Simulation summary

When the (10-10) surface of wurtzite GaSb (7.6 Å film) is calculated with GGA-PBE, the E<sub>vac</sub> − E<sub>CBM</sub> is 4.0 eV. In experiments on GaSb (zinc blende, F-43m), the electron affinity is 4.06 eV. When Ni<sub>2</sub>Sc (Fd-3m, no. 227) is calculated with GGA-PBEsol, the density of states within about 0.4 eV of the Fermi energy is 0.787 states/eV per atom. We ran revPBE on a neutral Se vacancy in ZnCd3Se4 (P-43m) (32-atom cell, from the pure elements) (remark: doubtful: it includes the strain energy of another functional's geometry) and found that its defect formation energy is 1.9 eV. We ran PET-OMat-S (machine-learned potential) on Mn substituting for Mo in C15 Mo<sub>2</sub>Zr (1 in 16) and found that its substitution energy is 0.1 eV. When Au2CuSn3 (P-6m2) is calculated with DFT-LDA (remark: doubtful: it includes the strain energy of another functional's geometry), the formation enthalpy is -0.2 eV/atom. We ran GGA-PBE on the (100) surface of monoclinic AlNbO4 (C2/m) (17.4 Å film) and found that its ionisation energy is 7.8 eV. When Cd2HgZnSe4 (P3m1) is calculated with GGA-PBE, the lattice constant a is 4.307 Å and the lattice constant c is 14.19 Å. When a neutral Ag vacancy (site 2 of 2) in ordered AgGa<sub>0.5</sub>Al<sub>0.5</sub>Se<sub>2</sub> (I-4, no. 82) (32-atom cell) is calculated with GGA-PBEsol, the calculated largest eigenvalue gap in the neighborhood of the Fermi level is 0.852 eV and the calculated ε(lowest unoccupied) − ε(highest occupied) is 0.000 eV. When ordered Cd<sub>0.5</sub>Hg<sub>0.5</sub>Te (P-4m2, no. 115) is calculated with PBEsol+D3(BJ), the ΔH<sub>mix</sub> relative to CdTe (F-43m) and HgTe (F-43m) is 4.156 meV per atom. We ran DFT-LDA on Mo<sub>2</sub>WSi<sub>6</sub> (Immm, no. 71) and found that its density of states within about 0.2 eV of the Fermi energy is 0.083 states/eV per atom. When P substituting for Se (next to 4 Zn) in ordered Cd<sub>0.4</sub>Zn<sub>0.6</sub>Se<sub>0.6</sub>Te<sub>0.4</sub> (Cm, no. 8) (1 in 9) is calculated with GGA-PBE (remark: doubtful: it includes the strain energy of another functional's geometry), the substitution energy is 1.5 eV. When wurtzite AlSb (P6<sub>3</sub>mc, no. 186) is calculated with PET-MAD-S 1.6 (machine-learned potential), the atomic volume is 30 Å^3/atom. In the lab, AlSb (F-43m) shows a volume of 28.86 Å³/atom (diffraction). We ran GGA-PBEsol on Li<sub>9</sub>PN<sub>2</sub> (R-3m, no. 166) and found that its bulk modulus is 42 GPa. We ran GGA-PBEsol on the (11-20) surface of TiMnAsSb (P3m1, no. 156) (3.7 Å film) and found that its total magnetic moment per atom is 1.1 μ_B/atom. When a (001) slab of Ag (about 10 Å thick) is calculated with GGA-PBEsol, the WF is 4.3 eV. We ran r2SCAN meta-GGA on the (001) surface of Au (Im-3m, no. 229) (5.0 Å film) and found that its WF is 4.9 eV. As measured, Au (fcc, Fm-3m) has a work function of 5.47 eV (single crystal, (001) face).